DFT results

PBEsol gives Li5AgO2S (P4/mmm) (-1.5% uniaxial strain along [100]) a lattice parameter c of 8.160 Å, a density ρ of 2.986 g/cc, an average nearest-neighbor distance of 2.003 Å, a shortest Li–neighbor distance in the first coordination shell of 1.893 Å, a d_max from Li to its first coordination shell of 2.056 Å and an avg. transverse strain ε_T of 0.251 %.
optB88-vdW predicts that a 2D form of MoWSe4 (remark: without LO-TO splitting) has a highest phonon wavenumber at q = 0 (without LO–TO splitting) of 327 cm-1.
PET-OMat-S+D3(BJ) (machine-learned potential) predicts that a 2D form of Ga2TeSe (uniaxially strained by +4.5% along a shortest lattice vector) (remark: without LO-TO splitting) has a highest phonon wavenumber at q = 0 (without LO–TO splitting) of 281 cm-1.
LAK gives W6ZnSiSe6 (P-6) (+2.25% uniaxial strain along [0001]) a density of states within about 0.4 eV of the Fermi energy of 0.280 states/eV per atom.
MACE-MPA-0 (machine-learned potential) predicts that BaSrRu2O6 (Fm-3m) has a bulk modulus B_0 of 165 GPa.
SevenNet-l3i5 (machine-learned potential) predicts that cubic perovskite SnPbO3 (Pm-3m, cubic) has a formation energy of -1.35 eV per atom.
PBEsol predicts that hexagonal ZnTe (P6_3mc, hexagonal) has a cell volume per atom of 27.9 Å^3/atom. Experiment gives ZnTe (F-43m) a volume of 28.22 Å³/atom (diffraction).
vdW-DF2 predicts that hexagonal NbFeS4 (P-6m2, hexagonal) (+4.5% biaxial strain parallel to (0001)) has a density of states within about 0.2 eV of the Fermi energy of 0.819 states/eV per atom, a spin polarisation in the vicinity of the Fermi level of -26.27 % and a highest spin moment of any atom of 1.825 μB.
PBEsol gives tetragonal ZrTiSr2O6 (P4/mmm, tetragonal) (pressure: 4 GPa) a lattice constant a of 5.613 Å, a lattice parameter c of 4.004 Å, a density ρ of 5.402 g/cc, an average nearest-neighbor distance of 2.122 Å, a shortest Sr–neighbor distance in the first coordination shell of 2.806 Å and a d_max from Sr to its first coordination shell of 2.820 Å.
r2SCAN gives rhombohedral PtNi (R-3m, rhombohedral) a net magnetization of 0.55 μB per atom. Experimentally, Ni0.5Pt0.5 (alloy, Fm-3m) has a saturation moment per atom of 0.22 μB (average moment per atom).
MACE-MPA-0+D3(BJ) (machine-learned potential) predicts that orthorhombic LiH2N (Pccn, orthorhombic) has a formation energy of -0.64 eV per atom. When LiH2N (I-4) is measured, the formation enthalpy is -186.3 kJ/mol (powder).
PET-OMAD-S (machine-learned potential) predicts that cubic CaB6 (Pm-3m, cubic) has a polycrystalline P-wave velocity of 9.841 km/s, a polycrystalline transverse sound velocity of 5.447 km/s and a θ_D from elastic constants of 837.1 K. As measured, it has a Debye temperature of 1085 K.
SCAN gives calcite-type MnCO3 a net magnetization of 0.00 μB per atom.
MACE-MPA-0 (machine-learned potential) gives MnFePd3Pt3 (P2/m) a cell volume per atom of 15.1 Å^3/atom.
PBEsol gives tetragonal WZrO5 (I4mm, tetragonal) a cell volume per atom of 19.5 Å^3/atom.
r2SCAN gives cubic NbSrO3 a cell volume per atom of 13.5 Å^3/atom. In experiments on NbSrO3 (Pnma), the volume is 13.07 Å³/atom (diffraction).
PBEsol gives FeB-type TiB a lattice constant a of 6.061 Å, a cell parameter along the b axis of 3.034 Å, a lattice parameter c of 4.529 Å, a density ρ of 4.680 g/cc, an average nearest-neighbor distance of 2.070 Å and a shortest Ti–neighbor distance in the first coordination shell of 2.335 Å. Experiment gives it a = 6.14, b = 3.06, c = 4.57 Å (polycrystal, Debye-Scherrer X-ray powder diffraction, on the paper's own axes) and a density of 4.5 g/cm³.
optB88-vdW predicts that tetragonal Zn2Ni2SbAs (P4mm, tetragonal) (under uniaxial strain of -0.5% in the [001] direction) has a cell volume per atom of 15.3 Å^3/atom.
PBEsol predicts that HfZrSi2O8 (I-4m2) (-1.6% uniaxial strain along [100]) has a lattice parameter c of 6.003 Å, a density ρ of 5.870 g/cc, an average nearest-neighbor distance of 1.705 Å, a shortest O–neighbor distance in the first coordination shell of 1.628 Å, a d_max from O to its first coordination shell of 1.631 Å and an avg. transverse strain ε_T of 0.306 %.
PET-MAD-S 1.6 (machine-learned potential) predicts that B2 PdTi (Pm-3m, cubic) has a formation energy of -0.47 eV per atom.
PBEsol predicts that monoclinic BiHgAgS3 (Cc, monoclinic) has a formation energy of -0.21 eV per atom.
MACE-MPA-0 (machine-learned potential) gives monoclinic Sn2Ni3Sb2 (Cm, monoclinic) (remark: without LO-TO splitting) a highest phonon wavenumber at q = 0 (without LO–TO splitting) of 219 cm-1.
r2SCAN predicts that monoclinic FeCo (P2_1/m, monoclinic) has a density of states within about 0.2 eV of the Fermi energy of 0.560 states/eV per atom, a spin polarisation in the vicinity of the Fermi level of -52.71 % and a highest spin moment of any atom of 2.824 μB. As measured, FeCo (CuZn type, Pm-3m) has an ordered moment of 3 μB (for Fe, ordered state).
PBEsol gives WC-type NbN (P-6m2, hexagonal) (under biaxial strain of +3% in the (0001) plane, other dimensions fixed) a theoretical bandgap of 0.00 eV. Experiment gives unstrained NbN (phase not stated) a band gap of 0 eV (a metal, no gap).